| formula | symmetry | experiment | method | calculated bandgap [eV] |
|---|---|---|---|---|
| PdCl3 | No. 148 | - | hybrid DFT (HSE06) | 1.64 |
| LuCu3S3 | No. 148 | LuCu3S3 (trigonal, P-3): band gap = 1.5 eV (thermal gap from conductivity) | hybrid DFT (HSE06) | 2.48 |
| NaRh6As4 | No. 187 | - | DFT (r2SCAN) | 0.00 |
| LiBiO2 | No. 43 | - | hybrid DFT (HSE06) | 2.23 |
| MgPtTe2Br2 | No. 156 | - | hybrid DFT (HSE06) | 0.95 |
| KCN | No. 107 | - | hybrid DFT (HSE06) | 6.36 |
| Si8C5N4 | No. 157 | - | DFT-PBE | 2.12 |
| RhTeCl | P-3m1 | RhTeCl (Cm): band gap = 0.7 eV (295 K, transmission EELS onset) | hybrid DFT (HSE06) | 1.37 |